Computed values

- alpha-WB: r2SCAN plasma frequency along the a axis 6.3 eV, plasma frequency ωp along c 5.0 eV
- hexagonal Zr₅Hf [P6/mmm]: PBEsol + SOC plasma frequency along the a axis 3.9 eV, plasma frequency ωp along c 4.0 eV
- hexagonal Ga₃Pt₂RuSc₃ [P6̄2m]: r2SCAN plasma frequency along the a axis 3.5 eV, plasma frequency ωp along c 2.5 eV
- rhombohedral Al₂Zr₅C₃ [R3̄m]: r2SCAN ħω_p 3.5 eV, vF,rms 0.54 ×10⁶ m/s, electron–phonon coupling-weighted log-average phonon energy ħω_log 18 meV, ħω̄_2 29 meV, λ⟨ω²⟩ 290 meV², phonon energy at which the cumulative electron-phonon coupling λ(ω) reaches half its total 16 meV
- LaPd [Cmcm]: r2SCAN plasma frequency along the a axis 4.8 eV, Drude plasma frequency along b 4.2 eV, plasma frequency ωp along c 5.5 eV
- orthorhombic TaB [Cmcm]: r2SCAN ħω_p 5.1 eV, vF,rms 0.75 ×10⁶ m/s, electron–phonon coupling-weighted log-average phonon energy ħω_log 29 meV, ħω̄_2 42 meV, λ⟨ω²⟩ 450 meV², phonon energy at which the cumulative electron-phonon coupling λ(ω) reaches half its total 23 meV
- trigonal IrTe₂: r2SCAN ħω_p 4.8 eV, vF,rms 0.60 ×10⁶ m/s, DOS at EF summed over both spin channels 0.61 per eV per atom, electron-phonon coupling strength 0.91, transport EPC parameter 0.89, median phonon energy weighted by α_tr²F(ω)/ω 9.4 meV; vs observed: plasma energy 4.84 eV (roughly, in the basal plane, at 300 K, by optical reflectance, on a single crystal)
- Y2Mg2Ru [I4/mmm]: r2SCAN ħω_p 4.5 eV, vF,rms 0.64 ×10⁶ m/s, electron–phonon coupling-weighted log-average phonon energy ħω_log 16 meV, ħω̄_2 19 meV, λ⟨ω²⟩ 81 meV², phonon energy at which the cumulative electron-phonon coupling λ(ω) reaches half its total 17 meV